| Crystal | Symmetry | Case | Functional | Volume [Å³/atom] | lab value |
|---|---|---|---|---|---|
| tantalum borate (TaBO4) | I4_1/amd, No. 141 | - | r2SCANh | 8.8 | volume = 8.82 Å³/atom (diffraction) |
| LaLu2BiO6 | Pmc21 | no spin | DFT-PBE | 14.9 | - |
| TmMn6Ge6 | P6/mmm, No. 191 | - | DFT-r2SCAN | 14.4 | volume = 14.72 Å³/atom (diffraction) |
| ordered LiSn0.5Si0.5S2 | I-42m, No. 121 | - | r2SCAN+rVV10 | 19.6 | - |